Simulation summary

SevenNet-l3i5+D3(BJ) (machine-learned potential) predicts that a neutral Bi monovacancy (V_{Bi}) (site 2 of 3) in BiSbTe2 (P3m1, no. 156) (36-atom cell, from the pure elements) has a defect formation enthalpy ΔHf of 1.13 eV.
SevenNet-l3i5 (machine-learned potential) gives TiSn2O6 (C222, no. 21) a V/N of 22.6 Å³/atom.
MACE-MPA-0 (machine-learned potential) gives CsCl-type MgLa a ΔHf of -0.12 eV per atom. Experimentally, MgLa (Pm-3m) has a formation enthalpy of -24.3 kJ/mol (β-brass type, 292 K).
DFT-r2SCAN gives In on the Cd site (In_{Cd}) in Li2CdPd (Fm-3m, no. 225) (25% In) (remark: doubtful) a density of states N(E) averaged over approximately EF ± 0.4 eV of 0.272 states/eV per atom.
DFT-PBEsol predicts that the (100) surface of HfGeO4 (I-4m2) (3.8 Å film) has an average nearest-neighbor distance of 1.864 Å, a geometric slab thickness excluding atomic radii of 3.053 Å and a minimum atomic pair distance r_min of 1.804 Å.
MS2 gives NaAlSi (P4/nmm, no. 129) (under +0.75% of biaxial strain in the (001) plane) a density of states N(E) averaged over approximately EF ± 0.4 eV of 0.111 states/eV per atom.
DFT-PBEsol predicts that Cd4HgTe5 (I-4) has a V/N of 34.2 Å³/atom.
DFT (LDA) gives the (001) surface of α-MoGe2 (4.3 Å film) (remark: doubtful: it includes the strain energy of another functional's geometry) a surface energy γ of 2.52 J m-2.
DFT-PBE predicts that In3Al2P3As2 (Cm) has a V/N of 25.1 Å³/atom.
SevenNet-0 (machine-learned potential) gives MgTiO3 (R32, no. 155) a V/N of 10.5 Å³/atom. Measurements on MgTiO3 (R-3) find a volume of 10.25 Å³/atom (diffraction).
DFT-PBEsol gives Li2AlGaTe4 (I-4, no. 82) a longitudinal wave velocity of the polycrystalline aggregate of 3.247 km s⁻¹, a speed of sound (shear waves, polycrystal) of 1.679 km s⁻¹ and a Debye temperature from elastic wave velocities of 181.2 K.
DFT-PBEsol gives Co2NiPt2CuAl6 (Pmm2, no. 25) a calculated bandgap of 0.00 eV.
rigid-ion Morse (force field) gives Sn2SiGeO8 (I-4) a V/N of 10.5 Å³/atom.
DFT (LDA) predicts that zincblende GaP (remark: doubtful: it includes the strain energy of another functional's geometry) has a ΔHf of -0.43 eV per atom. Experimentally, it has a formation enthalpy of -102 kJ/mol, or -0.529 eV/atom (cubic).
r2SCAN+D3(BJ) gives SnPtS2Se2 (Imm2, no. 44) a VRH shear modulus G of 29.91 GPa, a Young's modulus (Voigt–Reuss–Hill average) of 74.15 GPa and a Poisson's ratio (Hill) of 0.240.
PET-OMat-S (machine-learned potential) predicts that the (110) surface of Fe2CoNi (P4/mmm, no. 123) (6.0 Å film) has a surface energy γ of 2.05 J m-2.
DFT-PBE predicts that the (001) surface of Ruddlesden-Popper Ba2SnO4 (I4/mmm) (13.3 Å film) has a surface energy γ of 0.59 J m-2.
MACE-MPA-0 (machine-learned potential) predicts that the (010) surface of Ge2STe (Cm) (4.0 Å film) has a surface energy γ of 0.14 J m-2.
DFT-PBEsol gives CoAg (P-6m2, no. 187) a bulk modulus of 156 GPa.
MACE-MPA-0 (machine-learned potential) predicts that the (010) surface of PdNiSi2 (Pmn21) (5.4 Å film) has a surface energy γ of 1.54 J m-2.
DFT (LDA) gives Sb on the Se site (Sb_{Se}) in ZrSSe (P3m1, no. 156) (1 in 9) a calculated energy of the lowest unoccupied state relative to the highest occupied state of 0.000 eV.
HSE06@PBE predicts that In on the Al site (In_{Al}) in zincblende AlP (1 in 16) has a calculated width of the largest electronic gap close to EF of 2.298 eV and a calculated energy of the lowest unoccupied state relative to the highest occupied state of 2.298 eV. Experimentally, undoped AlP (zincblende, F-43m) has a band gap of 2.42 eV (300 K, indirect).
DFT-PBE gives Ga8P7Sb (Cm) a ΔHf of -0.34 eV per atom.
DFT-PBEsol gives Ti6Mo6Al23Ga (Imm2) a density of states N(E) averaged over approximately EF ± 0.4 eV of 0.612 states/eV per atom.
PET-OMat-S (machine-learned potential) predicts that a neutral Cu monovacancy (V_{Cu}) in fluorite-type Al2Cu (Fm-3m, no. 225) (24-atom cell, Al-rich) has a defect formation enthalpy ΔHf of 1.03 eV.
DFT-PBE gives the (010) surface of TiSi (Cmmm) (4.2 Å film) a work function φ of 3.60 eV.
HSEsol predicts that the (11-20) surface of ScTlSe2 (R-3m, no. 166) (7.8 Å film) has a conduction band minimum below the vacuum level of 3.34 eV.
SevenNet-l3i5 (machine-learned potential) gives Cu12AlZnBi2 (P-6m2, no. 187) an elastic stiffness c44 of 30.60 GPa, a maximum zone-centre vibrational frequency of the computational cell of 278.7 cm^-1 and a ΔH_mix relative to Cu6AlBi (P-6m2) and Cu6ZnBi (P-6m2) of 0.188 meV/atom.
HSE06@PBE predicts that wurtzite BN has a calculated bandgap of 6.60 eV. In the lab, BN (hexagonal, P63/mmc) shows a band gap of 5.95 eV (single crystal, direct).
DFT (LDA) gives the (100) surface of cubic GeTe (6.0 Å film) a calculated bandgap of 0.56 eV. In the lab, bulk GeTe (distorted rock salt, R3m) shows a band gap of 0.6 eV.
DFT-PBEsol gives the (100) surface of CaPd2Ge2 (I4/mmm, no. 139) (6.4 Å film) a surface energy γ of 1.14 J m-2.
HSE06+D3(BJ)-ATM gives As on the Se site (As_{Se}) (site 2 of 3) in In2Ga2SSe3 (P3m1, no. 156) (8.33% As) a calculated width of the largest electronic gap close to EF of 0.410 eV and a calculated energy of the lowest unoccupied state relative to the highest occupied state of 0.000 eV.